- wurtzite SiGe, under uniaxial strain of -2.4% in the [0001] direction: MACE-MPA-0 (machine-learned potential) (remark: without LO-TO splitting) highest phonon wavenumber at q = 0 (without LO–TO splitting) 328 cm-1; vs experiment: Si0.5Ge0.5 (diamond-type random alloy, Fd-3m): highest zone-centre phonon 490 cm⁻¹ (film, 300 K, Raman scattering)
- CsCl-type AlCo, external pressure of 15 GPa: SevenNet-0 (machine-learned potential) (remark: without LO-TO splitting) highest phonon wavenumber at q = 0 (without LO–TO splitting) 316 cm-1